We ran DFT-PBEsol on trigonal Ta2V2CN (P3m1) and found that its ρ(300 K) is 22.1 uOhm cm.
When Hf4AgN2S (P-6m2) is calculated with DFT-r2SCAN, the ρ(300 K) is 44.5 uOhm cm.
We ran DFT-PBEsol on tetragonal Sr2AgMg (P4/mmm) (lattice fixed to that of Sr2AgZn) and found that its ρ(300 K) is 18.1 uOhm cm.
In experiments on unstrained Zr2CS (211 MAX phase, hexagonal, P63/mmc), the resistivity is 176 μΩ cm (ceramic, 99.2% dense, 293.15 K, four-probe). When zirconium sulfocarbide MAX phase (P6_3/mmc) (+3% biaxial strain parallel to (10-10)) is calculated with DFT-PBEsol, the ρ(300 K) is 16.9 uOhm cm.
When Ta2MoLi (P4/mmm) is calculated with DFT-r2SCAN, the ρ(300 K) is 25.3 uOhm cm.
When tetragonal LaZnAl (P4/nmm) is calculated with DFT-PBEsol, the ρ(300 K) is 63.2 uOhm cm.
We ran DFT-r2SCAN on trigonal ZrWN (P31m) (lattice fixed to that of TiWN) and found that its ρ(300 K) is 23.7 uOhm cm.
When orthorhombic Cu2Au (Immm) (lattice fixed to that of Pd2Au) is calculated with DFT-PBEsol, the ρ(300 K) is 5.1 uOhm cm.